{"formula": "In7P3As3Sb", "sg": "Imm2, no. 44", "case": "+3.38% shear deformation between [100] and [001]", "xc": "evGW@r2SCAN", "calculated band gap [eV]": 0.5}
{"formula": "CdZnTe2", "sg": "Pna2_1, no. 33", "xc": "vdW-DF3-opt2", "calculated band gap [eV]": 0.8}
{"formula": "Hf3TiP4", "sg": "P3m1, no. 156", "xc": "HSE06", "calculated band gap [eV]": 0.0}
{"formula": "C52H62Si2", "sg": "P-1", "xc": "M05-2X", "calculated band gap [eV]": 2.5}
{"formula": "TaNiGa", "sg": "Cmcm, no. 63", "case": "(010) in-plane biaxial strain of -1%", "xc": "PBEsol", "calculated band gap [eV]": 0.0}
{"formula": "C18H4Cl4N4S4", "sg": "P-1", "xc": "HSE06+D3(BJ)", "calculated band gap [eV]": 1.9}
{"formula": "SrAg2Se2", "sg": "C2/c, no. 15", "xc": "r²SCAN", "calculated band gap [eV]": 0.9}
{"formula": "CoNi3SiGe", "sg": "P3m1, no. 156", "case": "6 GPa", "xc": "PBEsol", "calculated band gap [eV]": 0.0}
{"formula": "CoZr4N5", "sg": "I4/m, no. 87", "case": "antiferromagnetic order between adjacent (101) planes", "xc": "HISS", "calculated band gap [eV]": 0.0}
{"formula": "KZnInCl6", "sg": "P312, no. 149", "xc": "HSE06", "calculated band gap [eV]": 5.2}
{"formula": "Ru2O2BrF3", "sg": "C2, no. 5", "xc": "PBEsol+DMFT", "calculated band gap [eV]": 0.0}
{"formula": "MgBi2Te4", "sg": "R-3m, no. 166", "xc": "rev-vdW-DF2", "calculated band gap [eV]": 0.5}
{"formula": "LaTaN2O", "sg": "Fmmm", "case": "-0.75% biaxial strain in the (001) plane", "expt.": "unstrained LaTaN2O (monoclinic perovskite, C2/m): band gap = 1.95 eV (powder, UV-vis diffuse reflectance)", "xc": "HSE06", "calculated band gap [eV]": 1.7}
{"formula": "Sc6TeSe", "sg": "Amm2", "case": "+3% biaxial strain in the (001) plane, other dimensions held", "xc": "HISS+SOC", "calculated band gap [eV]": 0.0}
{"formula": "ZrPt7", "sg": "Fm-3m, no. 225", "xc": "LDA", "calculated band gap [eV]": 0.0}
{"formula": "Rh5Fe", "sg": "P4/mmm, no. 123", "case": "5 GPa", "xc": "PBEsol", "remark": "not the ground state", "calculated band gap [eV]": 0.0}
{"formula": "Ti4Mo3", "sg": "Cm", "case": "+2% biaxial strain in the (010) plane, other dimensions held", "xc": "HSE12", "calculated band gap [eV]": 0.0}
{"formula": "Co4Pd", "sg": "I4/mmm, no. 139", "case": "(100) in-plane biaxial strain of -0.75%", "xc": "PBEsol", "calculated band gap [eV]": 0.0}
{"formula": "HfSi6C7", "sg": "Imm2, no. 44", "xc": "HSE06", "calculated band gap [eV]": 1.6}
{"formula": "Al5GaN5As", "sg": "P1, no. 1", "case": "ε_biax = +2.4% in the (001) plane, all other strains zero", "xc": "DD-PBE0", "calculated band gap [eV]": 1.9}
{"formula": "Co4InSn2Sb", "sg": "I4/mmm, no. 139", "case": "cell parameters taken from Ag4InSn2Sb", "xc": "r²SCAN", "calculated band gap [eV]": 0.0}
{"formula": "Cu2PbS2Te", "sg": "Imm2", "xc": "HSE06", "calculated band gap [eV]": 0.0}
{"formula": "BaIrPb", "sg": "P4/nmm, no. 129", "case": "4 GPa", "xc": "BLYP", "calculated band gap [eV]": 0.0}
{"formula": "C50H48N6Se2", "sg": "P-1, no. 2", "xc": "PBE0", "calculated band gap [eV]": 1.8}